DFT results

rock-salt PbTe(210) | r²SCAN+rVV10 | ionization potential: 4.8 eV [lab value: PbTe (Fm-3m): ionisation energy 5 eV (photoemission threshold)]
KGd(CO3)2 (Pmc21) | r2SCAN (remark: the magnetic order is undecided) | largest atomic moment: 6.87 μB | magnetisation: 0.65 T | lead of parallel spins over the best other order: 0.0 meV per magnetic atom
tetragonal Zn$_{4}$Sb$_{2}$Te$_{3}$ (I4$_{1}$/amd) | HSE06 | calculated band gap: 0.3 eV
scheelite GdAsO$_{4}$ | r2SCAN | volume: 12 Å³ per atom
rhombohedral Hf$_{4}$CN(10$\bar{1}$7) (R$\bar{3}$m) | r2SCAN | surface energy: 2.1 J/m²
rhombohedral UZrC$_{2}$(10$\bar{1}$4) (R$\bar{3}$m) | RPBE | adsorption energy of N by RPBE: -1.29 eV
trigonal Mg$_{4}$Sb$_{2}$O$_{9}$ (P$\bar{3}$c1) | HSE06 | volume: 11 Å³ per atom
tetragonal SrAl$_{2}$Si$_{2}$C$_{4}$ (P4/m) | r²SCANh | volume: 12 Å³ per atom
triclinic VS (P1) | r2SCAN | volume: 16 Å³ per atom [lab value: VS (P63/mmc): volume 14.21 Å³/atom (diffraction)]
rhombohedral KBaPdTaO$_{6}$ (R3m) | r²SCAN+rVV10 | bulk modulus: 144 GPa
cubic Ni$_{4}$Al$_{3}$Ge (Im$\bar{3}$m) | LDA | volume: 11 Å³ per atom
tetragonal MgCoPt$_{2}$ (I4/mmm) | r2SCAN | density: 13.61 g/cm³ | cohesive energy: 4.92 eV/atom | states at Fermi level: 0.406 per eV per atom